DFT results

Crystal  Symmetry  Case  Theory  Remark  Mean atomic volume [Å³/atom]  experiment
Ge1 P4 Pd2 Si5  P1, triclinic  -3% axial strain in the [010] direction  HSE06 hybrid DFT  -  17.0  -
Pb2 S2 Se1 Zn1  Cmc21, orthorhombic  -  r2SCAN meta-GGA  -  28.9  -
ScPtCuGa  F-43m  -  PET-OMat-S (machine-learned potential)  -  15.8  -
Pt3 Se7 Te1 Zr1  P3m1, trigonal  under 0.5 GPa pressure  GFN1-xTB (tight binding)  doubtful: it relaxed to a cell whose proportions differ from the given one's by over 8%  20.1  -
Bi1 P2 Sc3  P63/mmc, hexagonal  -  DFT (PBEsol)  -  20.4  -
Ag1 Al5 Ti4  P4/mmm, tetragonal  +1.6% axial strain in the [001] direction  DFT (PBEsol)  -  15.9  -
C11H6ClO3P  P-1  at 4.5 GPa  DFT-LDA  -  8.7  C11H6ClO3P (P-1) at ambient pressure: volume 11.48 Å³/atom (143 K, diffraction)
TaW2S4Se2  P3m1  +1.5% biaxial strain in the (0001) plane  r²SCAN+D3(BJ)  -  20.3  -
Co1 Ga8 Y2  P4/mmm, tetragonal  -  r2SCAN meta-GGA  -  17.7  -
Cu2 Hg1 O4 Si1  Pmn21, orthorhombic  -1.5% axial strain in the [010] direction  r2SCAN meta-GGA  -  11.9  -
Au4 Mo1  C2/m, monoclinic  +2% (010) biaxial strain  DFT (PBEsol)  -  16.8  -
CuAu-type CuInS2  -  +1.6% (001) biaxial strain  DFT-LDA  -  20.3  unstrained CuInS2 (I-42d): volume 21.04 Å³/atom (diffraction)
Al1 Cu4 La5  P4/mmm, tetragonal  -  PET-OMat-S (machine-learned potential)  -  25.0  -
Ga1 N4 Sb3  P3m1, trigonal  -  DFT-LDA  doubtful: it relaxed to a cell whose proportions differ from the given one's by over 8%  17.5  -
C14H12F4I2N2  P21/c  -  HSE06+D3  -  12.0  volume 12.43 Å³/atom (123 K, diffraction)
Al1 As1 S1 Se3  P1, triclinic  +0.8% axial strain in the [010] direction  DFT (PBEsol)  -  25.4  -